Computed values

hybrid DFT (HSE06) run on In3BrCl2 (Cmcm) finished: computed smallest direct band-gap energy Eg,dir = 1.62 eV
hybrid DFT (HSE06) run on BiCl3 (P-1) finished: computed smallest direct band-gap energy Eg,dir = 4.34 eV
r²SCAN+U run on CoTcO3 (R-3) finished: computed smallest direct band-gap energy Eg,dir = 2.50 eV
r²SCAN+rVV10 run on Cs2BaBr4 (Cc) finished: computed smallest direct band-gap energy Eg,dir = 4.94 eV
hybrid DFT (HSE06) run on NaCuZnTe2 (I-4m2) finished: computed smallest direct band-gap energy Eg,dir = 1.60 eV
hybrid DFT (HSE06) run on Li13N3S2 (Amm2) finished: computed smallest direct band-gap energy Eg,dir = 3.10 eV
hybrid DFT (HSE06) run on matlockite PbClF finished: computed smallest direct band-gap energy Eg,dir = 4.57 eV [lab value: optical gap = 4.59 eV (single crystal, transmission edge)]
hybrid DFT (HSE06) run on Ba3MgSb2O9 (P63/mmc) finished: computed smallest direct band-gap energy Eg,dir = 4.82 eV
hybrid DFT (HSE06) run on NaHfON (R3m) finished: computed smallest direct band-gap energy Eg,dir = 5.17 eV
hybrid DFT (HSE06) run on In2PS (P2/m) finished: computed smallest direct band-gap energy Eg,dir = 1.42 eV
hybrid DFT (HSE06) run on HfNF (P4/nmm) finished: computed smallest direct band-gap energy Eg,dir = 0.20 eV
hybrid DFT (HSE06) run on CoMnS2 (Pmc21) finished: computed smallest direct band-gap energy Eg,dir = 2.53 eV